Simulation summary

When orthorhombic SrIr₂B₂ (space group Fddd) ((001) biaxial strain, ε = +3%) is calculated with PET-OMAD-S (machine-learned potential), the volume is 15.5 Å^3/atom. In experiments on unstrained SrIr2B2 (Fddd), the volume is 15.19 Å³/atom (diffraction).
When tetragonal K₃MnO₄ (space group I4̄2m) is calculated with PBEsol, the volume is 18.0 Å^3/atom.
We ran PBEsol on orthorhombic Hf₃NbCN₃ (space group Amm2) ((001) biaxial strain, ε = -1%) and found that its volume is 11.2 Å^3/atom.
We ran PBEsol on ilmenite-type NiTiO₃ (P = 12 GPa) and found that its volume is 9.3 Å^3/atom. Measurements on NiTiO3 (R-3) at ambient pressure find a volume of 10.11 Å³/atom (diffraction).
We ran PBEsol on orthorhombic MnPb₄ (space group Fmmm) ((001) biaxial strain, ε = +2%) (remark: not the ground state) and found that its volume is 29.0 Å^3/atom.
When beta-HgS is calculated with Stillinger-Weber (force field), the volume is 25.1 Å^3/atom. Experiment gives HgS (F-43m) a volume of 25.05 Å³/atom (diffraction).
We ran HSE06 on chalcopyrite AgAlSe₂ (space group I4̄2d) and found that its volume is 24.7 Å^3/atom. In the lab, it shows a volume of 23.83 Å³/atom (diffraction).
When TiCoPtAl (space group F-43m) (+2.4% uniaxial strain along [001]) is calculated with OFR2, the volume is 13.8 Å^3/atom.
We ran r2SCAN on tetragonal MoAg₄ (space group I4/mmm) and found that its volume is 16.7 Å^3/atom.
We ran PET-OMat-S+D3(BJ) (machine-learned potential) on rhombohedral In₄BNP₄ (space group R3m) and found that its volume is 20.5 Å^3/atom.
When La8As4Sb3P (space group I4/mmm) (+1.5% uniaxial strain along [001]) is calculated with PET-OMat-S+D3(BJ) (machine-learned potential), the volume is 30.7 Å^3/atom.
We ran GFN1-xTB (tight binding) on hexagonal MoSe₂ (space group P6̄m2) (P = 1 GPa) (remark: doubtful: it relaxed to a cell whose proportions differ from the given one's by over 8%) and found that its volume is 20.3 Å^3/atom.
We ran PET-OMAD-S (machine-learned potential) on triclinic AlGa₄NP₄ (space group P1) ((001) biaxial strain, ε = -0.8%) and found that its volume is 17.7 Å^3/atom.
When orthorhombic Cr₃Au₅ (space group Cmmm) is calculated with PBEsol (remark: not the ground state), the volume is 16.3 Å^3/atom.
We ran PBEsol on tetragonal LiBGeO₄ (space group I4̄) and found that its volume is 10.0 Å^3/atom. Experimentally, it has a volume of 9.99 Å³/atom (diffraction).
We ran PBEsol on monoclinic CdAlInS₂Te₂ (space group C2) and found that its volume is 28.5 Å^3/atom.
When orthorhombic SnMoS₄ (space group Pmma) is calculated with rev-vdW-DF2, the volume is 20.0 Å^3/atom.
We ran rVV10 on monoclinic C₄H₁₀ (space group P2₁/c) (P = 3 GPa) and found that its volume is 6.3 Å^3/atom.
When Cr2Mn3Al (space group P4/mmm) (+0.75% biaxial strain in the (100) plane) is calculated with r2SCAN, the volume is 11.3 Å^3/atom.
We ran PET-OMAD-S+D3(BJ) (machine-learned potential) on orthorhombic Cl (space group Cmce) (P = 1.5 GPa) (remark: doubtful: it relaxed to a cell whose proportions differ from the given one's by over 8%) and found that its volume is 21.7 Å^3/atom. Experimentally, Cl (Cmce) at ambient pressure has a volume of 28.86 Å³/atom (113 K, diffraction).
We ran HSE06 on orthorhombic Ga₂AlN₃ (space group C222) and found that its volume is 11.0 Å^3/atom.
When MgSn2Br6 (space group C2/m) is calculated with LDA, the volume is 27.9 Å^3/atom.
We ran r2SCAN on rhombohedral Hg₄SrAs₂ (space group R3̄m) and found that its volume is 25.5 Å^3/atom.
When orthorhombic V₆WFe (space group Amm2) ((001) biaxial strain, ε = +1%) is calculated with r2SCAN+rVV10, the volume is 13.1 Å^3/atom.
When tetragonal Cd₄CuO₅ (space group I4/m) is calculated with MACE-MPA-0 (machine-learned potential), the volume is 12.9 Å^3/atom.
When rhombohedral B₃Al₅Sb₇As (space group R3m) is calculated with PET-MAD-S 1.6+D3(BJ) (machine-learned potential), the volume is 23.9 Å^3/atom.
We ran HSE06 on kesterite-type Cu₂ZnSnSe₄ and found that its volume is 23.4 Å^3/atom. Experiment gives Cu2ZnSnSe4 (I-42m) a volume of 22.93 Å³/atom (diffraction).
We ran r2SCAN+SOC on tetragonal Ti₃Mo₂Al (space group P4/mmm) and found that its volume is 16.0 Å^3/atom.
When Hf4PbC2Se (space group P-6m2) is calculated with r2SCAN, the volume is 16.9 Å^3/atom.
We ran PBE0 on rhombohedral RbK₂Cu₃P₂ (space group R3̄m) (+0.75% strain applied along the [112̄0] axis) and found that its volume is 24.4 Å^3/atom.
When C6H11Cl3O2 (space group P21/c) (at 2 GPa) is calculated with rVV10, the volume is 9.0 Å^3/atom. When C6H11Cl3O2 (P21/c) at ambient pressure is measured, the volume is 11.32 Å³/atom (223 K, diffraction).
When monoclinic FeNi₈Cu₂ (space group C2/m) is calculated with PBEsol, the volume is 10.6 Å^3/atom.